First-principles data

CH$_{5}$ClNO$_{3}$PZn [#14] by r²SCAN+rVV10 (remark: without LO-TO splitting) -> ω$_{max}$(Γ) 3387 cm-1
A-site-ordered perovskite Fe$_{4}$Cu$_{3}$TmO$_{12}$ [#204] by r²SCAN+U (remark: without LO-TO splitting) -> ω$_{max}$(Γ) 615 cm-1
Cs2NaGaF6 [R-3m] by r²SCAN (remark: without LO-TO splitting) -> ω$_{max}$(Γ) 521 cm-1
V$_{4}$Al$_{2}$O$_{9}$ [#15] by r²SCAN+U (remark: has imaginary modes; without LO-TO splitting) -> ω$_{max}$(Γ) 722 cm-1
Ba3Ta6Si4O26 [P-62m] by r²SCAN (remark: without LO-TO splitting) -> ω$_{max}$(Γ) 1196 cm-1
MnGa2Al6 [P-62m] by r²SCAN (remark: has imaginary modes; without LO-TO splitting) -> ω$_{max}$(Γ) 306 cm-1
VCrCa$_{2}$O$_{6}$ [#14] by r²SCAN+U (remark: without LO-TO splitting) -> ω$_{max}$(Γ) 777 cm-1
NiYB$_{4}$ [#139] by r²SCAN (remark: without LO-TO splitting) -> ω$_{max}$(Γ) 1135 cm-1
MnSr$_{6}$N$_{5}$ [#193] by r²SCAN (remark: without LO-TO splitting) -> ω$_{max}$(Γ) 702 cm-1
GaPTeSe3 [P1] by r²SCAN+rVV10 (remark: without LO-TO splitting) -> ω$_{max}$(Γ) 409 cm-1
CaVC$_{2}$O$_{6}$ [#148] by r²SCAN+U (remark: without LO-TO splitting) -> ω$_{max}$(Γ) 1447 cm-1
NbSrO$_{2}$N [#46] by r²SCAN (remark: has imaginary modes; without LO-TO splitting) -> ω$_{max}$(Γ) 942 cm-1
SnCu$_{2}$BaSe$_{4}$ [#40] by r²SCAN+rVV10 (remark: without LO-TO splitting) -> ω$_{max}$(Γ) 241 cm-1
Sr$_{6}$CaHfB$_{6}$O$_{18}$ [#148] by r²SCAN (remark: without LO-TO splitting) -> ω$_{max}$(Γ) 1350 cm-1
Ca2Ti2O5Se2 [C2/m] by r²SCAN (remark: without LO-TO splitting) -> ω$_{max}$(Γ) 930 cm-1
C$_{4}$H$_{6}$ClN$_{3}$Zn [#14] by r²SCAN+rVV10 (remark: without LO-TO splitting) -> ω$_{max}$(Γ) 3140 cm-1
Mn$_{2}$PrSi$_{2}$ [#139] by r²SCAN (remark: without LO-TO splitting) -> ω$_{max}$(Γ) 345 cm-1
WS$_{2}$ [#187] by r²SCAN+rVV10 (remark: without LO-TO splitting) -> ω$_{max}$(Γ) 442 cm-1 [observed: WS2 (P63/mmc): highest zone-centre phonon = 438.3 cm⁻¹ (powder, 300 K, infrared reflectance)]
Sr$_{4}$OF$_{6}$ [#137] by r²SCAN (remark: without LO-TO splitting) -> ω$_{max}$(Γ) 420 cm-1
CuAlTeS [I212121] by r²SCAN (remark: without LO-TO splitting) -> ω$_{max}$(Γ) 389 cm-1
MnN$_{2}$F$_{4}$ [#12] by r²SCAN+U+rVV10 (remark: without LO-TO splitting) -> ω$_{max}$(Γ) 2420 cm-1
SnFeCaF$_{6}$ [#102] by r²SCAN+U (remark: has imaginary modes; without LO-TO splitting) -> ω$_{max}$(Γ) 467 cm-1
SnCaBa [#62] by r²SCAN (remark: without LO-TO splitting) -> ω$_{max}$(Γ) 172 cm-1
tetragonal NbO$_{5}$P by r²SCAN (remark: without LO-TO splitting) -> ω$_{max}$(Γ) 1171 cm-1